SrBeAl(BO3)2F (R3); DFT-r2SCAN; calculated band-gap energy 4.71 eV
TaOBr2 (C2/m); DFT-HSE06; calculated band-gap energy 1.89 eV
phosphoryl trifluoride (POF3) (R3m); HSE06+D3; calculated band-gap energy 8.14 eV
PbHgO3 (R-3c); DFT-r2SCAN; calculated band-gap energy 0.00 eV
SrPb4Se5 (P4/mmm); DFT-HSE06; calculated band-gap energy 0.96 eV
Cu2SiTe3 (Cc); DFT-HSE06; calculated band-gap energy 1.02 eV
Cs2Te (Pnma); DFT-HSE06; calculated band-gap energy 2.65 eV [observed: band gap 3.3 eV]
Ag2CrIO6 (R3); DFT-HSE06; calculated band-gap energy 1.97 eV
potassium lutetium double molybdate (KLuMo2O8) (Pbcn); DFT-HSE06; calculated band-gap energy 4.98 eV
monoclinic indium(II) selenide; HSE06+D3; calculated band-gap energy 1.31 eV [observed: InSe (phase not stated): band gap 1.26 eV (bulk)]
AlGe2 (Pmma); DFT-r2SCAN; calculated band-gap energy 0.00 eV [observed: AlGe2 (phase not stated): band gap 0 eV (a metal, no gap)]
chalcopyrite silver gallium ditelluride; DFT-HSE06; calculated band-gap energy 1.18 eV [observed: band gap 1.32 eV]
TiRhBe2 (Fm-3m); DFT-r2SCAN; calculated band-gap energy 0.00 eV
Na2SrN6 (Immm); DFT-r2SCAN; calculated band-gap energy 0.00 eV
Zr3Co3CuSnBi2 (Imm2); DFT-HSE06; calculated band-gap energy 0.68 eV
Ag3SnGe4P6 (Fmm2); DFT-HSE06; calculated band-gap energy 0.65 eV
YbTa2O6 (Pnma); DFT-r2SCAN; calculated band-gap energy 0.16 eV
calcium orthoarsenate (Ca3(AsO4)2) (P21/c); DFT-r2SCAN; calculated band-gap energy 4.59 eV
silicon monophosphide (SiP) (P63/mmc); GW (G0W0@r2SCAN); calculated band-gap energy 1.51 eV [observed: SiP (Cmc21): band gap 1.71 eV]
Ba2BiAlO6 (Fm-3m); DFT-HSE06; calculated band-gap energy 1.19 eV
NaSn2As2 (R-3m); vdW-DF3-opt2; calculated band-gap energy 0.00 eV [observed: band gap 0 eV (metallic, no gap)]
LaPdSi3 (I4mm); DFT-r2SCAN; calculated band-gap energy 0.00 eV [observed: band gap 0 eV (BaNiSn3 type, a metal, no gap)]
La4Sb3 (I4/mmm); DFT-PBEsol; calculated band-gap energy 0.00 eV [observed: La4Sb3 (anti-Th3P4 type, I-43d): band gap 0 eV (a metal, no gap)]
PdSi4O9N2 (P-1); DFT-HSE06; calculated band-gap energy 3.67 eV
Lu2Zr4O11 (Cm); G0W0 with spin-orbit coupling; calculated band-gap energy 5.97 eV
Sn2Ge2SeS3 (Pm); rev-vdW-DF2; calculated band-gap energy 0.68 eV
Sn4W7S14Cl8 (P3); DFT-HSE06; calculated band-gap energy 2.19 eV
BaLaY3Si3O13 (P-1); DFT-HSE06; calculated band-gap energy 6.52 eV
CsTiWO4(AsO4) (P3); DD-r2SCANH with spin-orbit coupling; calculated band-gap energy 6.24 eV
Co2Ni (Cmcm); DFT-r2SCAN; calculated band-gap energy 0.00 eV
LiPd3H4 (Pbam); DFT-r2SCAN; calculated band-gap energy 0.00 eV
CsAuI2 (P63/mmc); HSE06+D3; calculated band-gap energy 2.41 eV